Calculated properties

cubic InRuSc2 (Fm-3m, #225) by DFT-r2SCAN -> cell volume per atom 19 A^3/atom [lab value: InRuSc2 (P4/mmm): volume 19.23 Å³/atom (293 K, diffraction)]
Ga2SbAs (I-42d), (102) surface by r2SCAN+rVV10 -> surface energy per unit area 0.8 J/m²
rhombohedral Sc2GeS (R-3m, #166) by DFT-HSE06 -> theoretical density 4.15 g/cc, energy above the lowest-energy combination of other phases 31 meV atom⁻¹
LaWBO6 (P21), (101) surface by DFT-r2SCAN -> surface energy per unit area 0.8 J/m²